Calculated properties

1. LaScTiIr2 [I-4m2, tetragonal]: r2SCAN total DOS at the Fermi energy calculated with SOC 0.67 per eV per atom, E_coh with spin-orbit coupling 5.90 eV/atom
2. SrIrGa6 [P4/mmm, tetragonal]: r2SCAN energy width ΔE of the hyperbolic window 0.00 eV, avg. Im ε_inter for λ from 800 to 2500 nm 41
3. ScRh6Ir [Fm-3m]: r2SCAN (remark: metallic, and in good metals electrons carry most of the heat) electronic thermal conductivity from the Wiedemann–Franz law at 300 K 84 W/(m K), bulk modulus divided by modulus of rigidity 1.79, longitudinal sound velocity 6.00 km s⁻¹, transverse sound velocity 3.40 km s⁻¹, mean acoustic wave velocity 3.78 km s⁻¹, Debye temp. 464 K, κ_min 1.2 W/(m K)
4. La15Y4In [P4/mmm]: r2SCAN calculated electronic band gap 0.00 eV
5. Cr3Ga [P4/mmm, tetragonal]: r2SCAN enthalpy of formation -0.04 eV/atom; vs experimental value: Cr3Ga (Pm-3n): formation enthalpy -47.2 kJ/mol (powder, 298 K, direct synthesis calorimetry)
6. KCr(C2O4)2·2H2O [C2/m, monoclinic]: r2SCAN+U B0 22 GPa
7. PuFe2GeC [Cmcm]: r2SCAN volume 14.4 A^3/atom
8. La2Mg4PdCu [Amm2, orthorhombic]: r2SCAN imaginary part of the interband dielectric function at 0.5 eV 65, imaginary part of the interband dielectric function at 0.75 eV 48, imaginary part of the interband dielectric function at 1 eV 33, imaginary part of the interband dielectric function at 1.25 eV 29, imaginary part of the interband dielectric function at 1.5 eV 31, imaginary part of the interband dielectric function at 2 eV 21